compound; space group; case; theory; remark; result; experiment
AlCuF4; Cmmm, orthorhombic; under 1 GPa pressure; PBE+D3(BJ); -; "lattice constant a 6.824 Å; lattice constant b 7.302 Å; lattice constant c 2.855 Å; density 3.887 g/cm³; mean distance to the nearest neighbour 1.872 Å; shortest distance from Cu to its first shell of neighbours 2.172 Å"; -
AlCd7; P4/mmm, tetragonal; -; PET-OMat-S (machine-learned potential); -; lowest optical phonon at the zone centre (negative if imaginary) 29.52 cm⁻¹; -
AgInTe2 (silver indium telluride); R-3m, rhombohedral; -; PET-MAD-S 1.6 (machine-learned potential); -; elastic Debye temperature 193.3 K; AgInTe2 (I-42d): Debye temperature = 155.9 K (extrapolated to 0 K)
Ti4CN3; Pmmm; at 3 GPa; PBEsol; -; "lattice constant a 2.977 Å; lattice constant b 4.209 Å; lattice constant c 11.92 Å; density 5.458 g/cm³; mean distance to the nearest neighbour 2.097 Å; shortest distance from C to its first shell of neighbours 2.091 Å"; -
Ga4SSeTe2; P3m1, trigonal; ordered P3m1 structure with 0% unlike-atom pairs; revPBE+D3; doubtful: it includes the strain energy of another functional's geometry; energy relative to the P3m1 order with 25% unlike pairs 1.846 meV/atom; -
Ba2InTaO6; P4/mmm; -; PBE; -; calculated smallest direct gap 1.958 eV; -
polar orthorhombic hafnium oxide; Pca21, orthorhombic; under 10 GPa pressure; r²SCAN; -; calculated band gap 5.08 eV; HfO2 (P21/c) at ambient pressure: band gap = 5.9 eV
SbSe4Ta; Cmmm, orthorhombic; -; PBEsol; -; "density 6.514 g/cm³; mean distance to the nearest neighbour 2.587 Å; lattice constant a 9.107 Å; lattice constant b 9.207 Å; lattice constant c 3.761 Å; mean distance from the Sb site to its 6 nearest neighbours 2.787 Å"; -
CaO2Zn; P-4m2, tetragonal; +1.5% (001) biaxial strain, out-of-plane dimension fixed; PBE0@PBE; -; calculated smallest direct gap 4.023 eV; -
CInMgTa; P-6m2, hexagonal; -; rev-vdW-DF2; doubtful: it includes the strain energy of another functional's geometry; formation energy -0.06 eV per atom; -
AlGe2O6Ta; P4/mmm, tetragonal; -; PBEsol; -; volume 11.4 Å³ per atom; -
4H-silicon carbide; -; -; MACE-MPA-0 (machine-learned potential); without LO-TO splitting; highest zone-center phonon 878 cm⁻¹; SiC (3C (zinc blende), F-43m): highest zone-centre phonon = 797.5 cm⁻¹ (292 K, FTIR reflectance)
TaSnPtS6; P3m1; at 3 GPa; vdW-DF-cx; -; density of states within about 0.2 eV of the Fermi level 0.232 states/eV per atom; -
LaO6Sc2Y; P-3m1, trigonal; -; r²SCAN; -; volume 14.3 Å³ per atom; -
FeMnNi; P3m1; -; PET-OMat-S (machine-learned potential); -; formation energy 0.04 eV per atom; -
Hf2N3V; P-3m1, trigonal; -; PBE; doubtful; volume 10.8 Å³ per atom; -